Computed values

Cr5Al2CN2 (R-3m) by HSE (remark: not the ground state) => calculated band gap 0.00 eV
Ti₄Ir₃ intermetallic (R3̄) by PET-OMat-S (machine-learned potential) => bulk modulus B 193 GPa
YRu (Pm-3m), -1.5% uniaxial strain along [111] by HSE => calculated band gap 0.00 eV
K2NiF4-type distrontium titanate by PET-OMat-S (machine-learned potential) => mean atomic volume 13.9 Å^3/atom [lab value: volume = 13.58 Å³/atom (diffraction)]